{"compound": "HfLi2AgAuHg", "space_group": "Pm", "system": "1 + 1 superlattice", "method": "r2SCAN+SOC", "density of states N(E) averaged over approximately EF ± 0.4 eV [states/eV per atom]": 0.384}
{"compound": "MnCoFe₂", "space_group": "P4/mmm", "system": "4/4 superlattice", "method": "r²SCAN", "remark": "doubtful: it includes the strain energy of another functional's geometry", "E_form [eV/atom]": 0.04}
{"compound": "HfVSe₂S₂", "space_group": "P3m1", "system": "4/4 superlattice", "method": "HSE06+D3(BJ)", "calculated E_gap [eV]": 0.00}
{"compound": "CoNiPt₂", "space_group": "Pmmm", "system": "2/2 superlattice", "method": "PBEsol", "average distance between Co and its 12 nearest neighbours [angstrom]": 2.631}
{"compound": "Cu₂GeS₃", "space_group": "Imm2", "method": "r²SCAN", "atomic volume [Å³ per atom]": 18.3}
{"compound": "MnCo₂Sn", "space_group": "P4/mmm", "measured": "MnCo2Sn (Fm-3m): volume 13.57 Å³/atom (diffraction)", "method": "HSE06", "remark": "doubtful", "atomic volume [Å³ per atom]": 14.5}
{"compound": "Pu2Ir3Rh3B4", "space_group": "P6/mmm", "system": "1 + 1 superlattice", "method": "PET-OMat-S (machine-learned potential)", "K0 [GPa]": 223}
{"compound": "CaMnO₂", "space_group": "P4/mmm", "system": "1/1 superlattice", "method": "HSE06", "remark": "not the ground state", "total magnetic moment per atom [μB per atom]": 1.25}